First-principles data

half-Heusler TaFeSb was studied in PBEsol, where its calculated VBM–CBM gap equals 0.9 eV. Experiment gives TaFeSb (F-43m) a band gap of 0.53 eV (room-temperature FTIR reflectance).
Within vdW-DF, Cu$_4$ClI$_3$ (Cm) (at 0.5 GPa) is found to have a conduction-band effective mass of 0.22 m0.